First-principles data

AM05 run on ScNbO4 (Pnc2), Hf substituting for Nb, 1 in 4 finished: calculated widest band gap in the vicinity of the Fermi level = 3.360 eV, calculated E_LUMO − E_HOMO = 0.000 eV [measured: ScNbO4 (P2/c): optical gap 4.8 eV (from a fit with excitons, not a Tauc plot, at room temperature, by diffuse reflectance, on a powder)]
rev-vdW-DF2 run on B3 beryllium sulfide, Sn_Be, 1/27 substitution finished: calculated widest band gap in the vicinity of the Fermi level = 1.736 eV, calculated E_LUMO − E_HOMO = 0.582 eV [measured: undoped BeS (F-43m): band gap 5.5 eV]
HSE06+D3 run on SeO2 (P212121) finished: calculated widest band gap in the vicinity of the Fermi level = 4.789 eV, calculated E_LUMO − E_HOMO = 4.789 eV
HSE06 run on rhombohedral copper(I) nitrate (R-3c, No. 167) finished: calculated widest band gap in the vicinity of the Fermi level = 1.462 eV, calculated E_LUMO − E_HOMO = 1.462 eV
DSH run on orthorhombic In2SnMoO8 (Cmmm, No. 65), neutral V_In, supercell of 24 atoms (remark: doubtful) finished: calculated widest band gap in the vicinity of the Fermi level = 2.592 eV
PBEsol+D3(BJ) run on chalcopyrite ZnSiP2 (I-42d) finished: calculated widest band gap in the vicinity of the Fermi level = 1.099 eV, calculated E_LUMO − E_HOMO = 1.099 eV [measured: band gap 2.17 eV (chalcopyrite)]
LDA run on rhombohedral Ga4Al3P4As3 (R3m, No. 160) finished: calculated widest band gap in the vicinity of the Fermi level = 1.126 eV, calculated E_LUMO − E_HOMO = 1.126 eV
BLYP run on monoclinic K2ZnTe2 (C2/c, No. 15), neutral V_Te, supercell of 30 atoms finished: calculated widest band gap in the vicinity of the Fermi level = 1.452 eV, calculated E_LUMO − E_HOMO = 1.452 eV [measured: undoped K2ZnTe2 (Ibam): band gap 3.0 eV (powder, optical)]
HSE06 run on Mg2GeO4 (Fd-3m), Si substituting for O, 1 in 32 finished: calculated widest band gap in the vicinity of the Fermi level = 1.626 eV, calculated E_LUMO − E_HOMO = 1.626 eV, net spin magnetization integrated over the cell = 2 μ_B, maximum local spin moment = 0.590 μ_B [measured: Mg2GeO4 (spinel, Fd-3m): optical gap 5.1 eV (film, spectroscopic ellipsometry)]
r2SCAN+SOC run on Zn2SnSiP4 (I-4), Se substituting for P, 1 in 16 finished: calculated widest band gap in the vicinity of the Fermi level = 1.217 eV, calculated E_LUMO − E_HOMO = 0.000 eV
DD-r2SCANH run on monoclinic MgHgSe2 (P2_1/m, No. 11), neutral Hg_i, supercell of 32 atoms finished: calculated widest band gap in the vicinity of the Fermi level = 1.017 eV, calculated E_LUMO − E_HOMO = 1.017 eV
HISS run on orthorhombic Sc2InN3 (Pmmm, No. 47), Al_In, 1/4 substitution finished: calculated widest band gap in the vicinity of the Fermi level = 2.444 eV, calculated E_LUMO − E_HOMO = 2.444 eV
HSE06 run on cubic Sr3CaO4 (Pm-3m, No. 221), F_O (next to 6 Sr), 1/16 substitution finished: calculated widest band gap in the vicinity of the Fermi level = 4.809 eV, calculated E_LUMO − E_HOMO = 0.000 eV
PBEsol run on cubic barium indium tantalate (Fm-3m, No. 225), Ca_Ba, 12.5% Ca doping finished: calculated widest band gap in the vicinity of the Fermi level = 4.136 eV, calculated E_LUMO − E_HOMO = 4.136 eV
HSE06 run on RhClI2, Se_I in a sheet, 1/16 substitution finished: calculated widest band gap in the vicinity of the Fermi level = 1.614 eV, calculated E_LUMO − E_HOMO = 1.614 eV, net spin magnetization integrated over the cell = 1 μ_B, maximum local spin moment = 0.497 μ_B
HSE06 run on monoclinic CoCNO2H5Cl2 (C2/c, No. 15) finished: calculated widest band gap in the vicinity of the Fermi level = 4.371 eV, calculated E_LUMO − E_HOMO = 4.371 eV, maximum local spin moment = 2.668 μ_B
r2SCAN run on triclinic potassium trichloride (P-1, No. 2), S_Cl (4-fold site), 1/24 substitution (remark: doubtful) finished: calculated widest band gap in the vicinity of the Fermi level = 1.032 eV, calculated E_LUMO − E_HOMO = 1.032 eV
HSE06 run on monoclinic YMg7C8N16 (C2/m, No. 12), intermediate pair (remark: doubtful) finished: calculated widest band gap in the vicinity of the Fermi level = 2.369 eV
HSE06 run on Al6PAs3Sb2 (Pm) finished: calculated widest band gap in the vicinity of the Fermi level = 1.442 eV, calculated E_LUMO − E_HOMO = 1.442 eV
HSE06 run on orthorhombic Cs2HgClBr3 (Immm, No. 71), neutral Hg_i, supercell of 35 atoms finished: calculated widest band gap in the vicinity of the Fermi level = 1.891 eV, calculated E_LUMO − E_HOMO = 1.891 eV
PBEsol run on monoclinic zirconium germanate (C2/c, No. 15), Bi_Ge, 1/4 substitution (remark: doubtful: it relaxed to a cell whose proportions differ from the given one's by over 8%) finished: calculated widest band gap in the vicinity of the Fermi level = 2.138 eV, calculated E_LUMO − E_HOMO = 0.000 eV
DSH run on chalcopyrite copper gallium telluride, As_Ga, 25% As doping finished: calculated widest band gap in the vicinity of the Fermi level = 1.045 eV, calculated E_LUMO − E_HOMO = 1.045 eV [measured: undoped CuGaTe2 (chalcopyrite, I-42d): band gap 1.2 eV (300 K)]
HSE06 run on cubic NaMoTl2F6 (Fm-3m, No. 225), Ge_Tl, 1/8 substitution (remark: doubtful: the moment doesn't fit the electron count, so bands are partly filled on this k-mesh) finished: calculated widest band gap in the vicinity of the Fermi level = 2.631 eV, calculated E_LUMO − E_HOMO = 0.000 eV, net spin magnetization integrated over the cell = 12 μ_B, maximum local spin moment = 1.972 μ_B
r2SCAN run on rhombohedral Cd5Zn2Se7 (R3m, No. 160), Te_Se (site 3 of 7), 1/21 substitution finished: calculated widest band gap in the vicinity of the Fermi level = 1.126 eV, calculated E_LUMO − E_HOMO = 1.126 eV